PBEsol run on BaPbHfNbO6 (F-43m, no. 216) finished: near-Fermi-level density of states (DOS, window half-width ≈ 0.4 eV) = 0.309 states/eV per atom, ω_max(Γ) of the simulation cell = 782.4 1/cm
LDA run on MoIr(110) surface (P4/mmm, no. 123), 9.7 Å thick layer (remark: doubtful: it includes the strain energy of another functional's geometry) finished: surface formation energy = 3.67 J/m²
r2SCAN+SOC run on MgNiIn5 (P4/mmm, no. 123), point defect Ag(Mg), 1 in every 4 substituted finished: near-Fermi-level density of states (DOS, window half-width ≈ 0.4 eV) = 0.411 states/eV per atom
HSE06 run on VHg2Ga (P4/mmm, no. 123) finished: C33 = 164.4 GPa, C44 = 47.31 GPa, Poisson's ratio from the Hill-averaged bulk and shear moduli = 0.331, longitudinal sound velocity v_l (polycrystalline) = 3.700 km s⁻¹, transverse wave speed c_T in a polycrystalline solid = 1.859 km s⁻¹, elastic Debye temperature θ_D = 238.6 K
LAK run on β-germanium nitride(0001) surface, 7.7 Å thick layer finished: ionization potential = 6.21 eV
MACE-MPA-0 (machine-learned potential) run on ZrMn2V (P4/mmm, no. 123) finished: average volume per atom = 13.9 Å³ per atom
PBEsol run on AgCNS (C2/c, no. 15) finished: unit cell dimension a = 9.183 Å, b-axis length = 7.818 Å, lattice parameter c = 7.798 Å; vs measured: a = 8.774, b = 7.972, c = 8.182 Å (X-ray diffraction, on the paper's own axes)
optB88-vdW run on Sc3Rh2PdGa3 (P-62m), (10-10) surface, 12.4 Å film (remark: doubtful) finished: near-Fermi-level density of states (DOS, window half-width ≈ 0.2 eV) = 0.729 states/eV per atom
SG4 run on CaLa4N4(001) surface (I4/m, no. 87), 7.9 Å thick layer finished: electron work function = 2.03 eV
r2SCAN+D3(BJ) run on copper sulfate (P2_1/m, no. 11), sheet, 3-layer slab (remark: not the ground state) finished: electron affinity (EA) = 6.60 eV
HSE06 run on delafossite silver indium oxide (R-3m, no. 166), point defect Ca(In), 1 in every 7 substituted (remark: doubtful: it includes the strain energy of another functional's geometry) finished: substitution energy E_sub = -0.99 eV
HSE06 run on MgTi4InN2(11-20) surface (P-6m2, no. 187), 6.1 Å thick layer finished: theoretical bandgap energy = 0.00 eV
vdW-DF-cx run on NaAuSe2 (P21/c), (010) surface, 16.7 Å film (remark: doubtful: it includes the strain energy of another functional's geometry) finished: surface formation energy = 0.85 J/m²
N12 run on Ti2Ni (Fd-3m, no. 227) finished: near-Fermi-level density of states (DOS, window half-width ≈ 0.4 eV) = 1.559 states/eV per atom
PBEsol run on Ru8GeSi7 (P4/mmm, no. 123), neutral point defect v(Si) (site 3 of 5), 32-atom supercell, elemental reference states finished: energy of formation = 1.59 eV
HSE06 run on cadmium telluride(001) surface (P4_2/mnm, no. 136), 11.5 Å thick layer finished: electron affinity (EA) = 3.60 eV; vs measured: CdTe (F-43m): electron affinity = 4.28 eV
PBEsol run on SrAuAg2(11-20) surface (R3m, no. 160), 9.3 Å thick layer finished: near-Fermi-level density of states (DOS, window half-width ≈ 0.2 eV) = 0.391 states/eV per atom
r2SCAN run on TaWGe(10-10) surface (P-62m, no. 189), 6.1 Å thick layer finished: surface formation energy = 2.50 J/m²
WC run on Mg7In2(10-10) surface (P-31m, no. 162), 9.5 Å thick layer finished: surface formation energy = 0.76 J/m²
r2SCAN run on AgBi3S5 (C2/m), Sb substituting for Bi (site 1 of 3), 1 in 18 finished: theoretical widest band gap in the vicinity of the Fermi level = 0.801 eV, theoretical gap between the highest occupied and lowest unoccupied levels = 0.801 eV; vs measured: undoped AgBi3S5 (C2/m): band gap = 0.6 eV (polycrystal, 295 K, diffuse reflectance absorption edge)
r2SCAN run on Co3PdNi3 (I4mm, no. 107) finished: unit cell dimension a = 2.532 Å, lattice parameter c = 24.74 Å, calculated density = 9.616 g/cc, mean NN distance = 2.471 Å, shortest interatomic distance = 2.445 Å
r2SCAN run on Sr2IrGe (Amm2, no. 38), neutral point defect Ir(i), 32-atom supercell finished: near-Fermi-level density of states (DOS, window half-width ≈ 0.4 eV) = 0.551 states/eV per atom
TM run on low quartz (silica), point defect Na(Si), 11.1% Na substitution (remark: doubtful: the cells may differ in a second way, such as a distortion that only some of them made, so their differences needn't come from the stated change) finished: theoretical widest band gap in the vicinity of the Fermi level = 2.304 eV, theoretical gap between the highest occupied and lowest unoccupied levels = 1.467 eV; vs measured: undoped SiO2 (quartz, P3121): band gap = 9.0 eV (approximate)
HSE06+D3(BJ) run on Nb3TeI7 (P3m1, no. 156), sheet, 3-layer slab (remark: doubtful: the gap is so narrow that the bands may be crossed or inverted) finished: theoretical bandgap energy = 0.11 eV
optB86b-vdW run on La2AsTe (R-3m, no. 166) finished: near-Fermi-level density of states (DOS, window half-width ≈ 0.4 eV) = 0.446 states/eV per atom
HSE06 run on YAl (Pm-3m), (110) surface, 10.1 Å film finished: theoretical bandgap energy = 0.00 eV
LDA run on Pb2RuBiO6(001) surface (P2_1/c, no. 14), 4.2 Å thick layer (remark: not the ground state) finished: near-Fermi-level density of states (DOS, window half-width ≈ 0.2 eV) = 0.598 states/eV per atom, max. atomic spin moment m_s = 0.000 μ_B
HISS run on Ba2Cu2O3, (100) film, about 13 Å thick (on the ordered crystal's own axes), with Sr for the outermost Ba finished: ionization potential = 5.39 eV
r2SCAN run on La3Sb2S(10-10) surface (P-3m1, no. 164), 11.5 Å thick layer finished: surface formation energy = 1.31 J/m²
mBEEF run on La5Pt2Sn (Fmmm), neutral La vacancy (site 1 of 3), 32-atom cell, from the pure elements (remark: doubtful: it includes the strain energy of another functional's geometry) finished: energy of formation = 1.14 eV
PBEsol run on Y2Zr2O7 (C2/m), (010) surface, 9.4 Å film finished: ionization potential = 5.85 eV
HSE06 run on FeIr8(110) surface (I4/mmm, no. 139), 11.4 Å thick layer (remark: doubtful) finished: electron work function = 5.33 eV